DFT results

When cubic elpasolite Rb2KVF6 is calculated with DFT (PBEsol), the heat of formation is -2.85 eV per atom.
We ran PET-OMat-S (machine-learned potential) on monoclinic YSc4AlN6 (Cm, monoclinic) and found that its heat of formation is -1.70 eV per atom.
We ran PBE+U on InNiHfF7 (Cmcm) and found that its heat of formation is -3.17 eV per atom.
When orthorhombic Al3PAs2 (Cmc21, orthorhombic) is calculated with DFT (PBEsol), the heat of formation is -0.48 eV per atom.
When tetragonal ordered CuFeAs0.5Sb0.5 (P4mm, tetragonal) is calculated with DFT (PBEsol) (remark: doubtful: it includes the strain energy of another functional's geometry), the heat of formation is 0.00 eV per atom.
We ran DFT (PBE) on Sn6TeS2Se3 (Cm) and found that its heat of formation is -0.35 eV per atom.
When orthorhombic ZrTa3C4 (Pmmm, orthorhombic) is calculated with optB86b-vdW (remark: doubtful: it includes the strain energy of another functional's geometry), the heat of formation is -0.78 eV per atom.
We ran DFT (PBEsol) on WHfCN (P4/mmm) and found that its heat of formation is -0.65 eV per atom.
We ran rSCAN on YSc4In2N7 (Cm) (remark: doubtful: it includes the strain energy of another functional's geometry) and found that its heat of formation is -1.50 eV per atom.
We ran MACE-MPA-0 (machine-learned potential) on monoclinic ordered Ge1.5Si1.5N4 (Pm, monoclinic) and found that its heat of formation is -0.63 eV per atom.
When tetragonal Mo4MnFeB4 (P4/m, tetragonal) is calculated with SevenNet-0 (machine-learned potential), the heat of formation is -0.51 eV per atom.
When trigonal In2GaSb3 (P3m1, trigonal) is calculated with SCAN (remark: doubtful: it includes the strain energy of another functional's geometry), the heat of formation is -0.15 eV per atom.
We ran PET-OMAD-S+D3(BJ) (machine-learned potential) on orthorhombic In2GaSb2As (Imm2, orthorhombic) and found that its heat of formation is -0.04 eV per atom.
When Cd3S2Se (P3m1) is calculated with r2SCAN meta-GGA, the heat of formation is -0.80 eV per atom.
We ran PBE+D3(BJ) on CdSnO2 (P4mm) and found that its heat of formation is -1.01 eV per atom.
We ran r2SCAN meta-GGA on WTiO4 (Cmmm) (remark: doubtful: it includes the strain energy of another functional's geometry) and found that its heat of formation is -2.64 eV per atom.
We ran BLYP on TiMn2 Laves phase (remark: doubtful: it includes the strain energy of another functional's geometry) and found that its heat of formation is -0.27 eV per atom. As measured, it has a formation enthalpy of -86.75 kJ/mol (298 K, drop calorimetry).
We ran PET-OMAD-S (machine-learned potential) on tetragonal ordered CdTe0.5Se0.5 (P4mm, tetragonal) (remark: doubtful: it includes the strain energy of another functional's geometry) and found that its heat of formation is -0.32 eV per atom.
We ran DFT (PBE) on ε-tungsten hemicarbide and found that its heat of formation is -0.05 eV per atom. Experimentally, W2C (β) has a formation enthalpy of -26 kJ/mol (single crystal).
When tetragonal Ga3PSb2 (I-4m2, tetragonal) is calculated with DFT (PBEsol), the heat of formation is -0.16 eV per atom.
When rhombohedral AgLi5AlSn (R3m, rhombohedral) is calculated with PET-OMat-S (machine-learned potential), the heat of formation is -0.26 eV per atom.
When HfNbCr2Mo4 (P4/mmm) is calculated with r2SCAN meta-GGA, the heat of formation is 0.16 eV per atom.
When tetragonal TaW2Ge3Si3 (I4mm, tetragonal) is calculated with r2SCAN meta-GGA, the heat of formation is -0.12 eV per atom.
We ran DFT (PBEsol) on Sn3SiGe4 (P3m1) (remark: doubtful: it includes the strain energy of another functional's geometry) and found that its heat of formation is 0.12 eV per atom.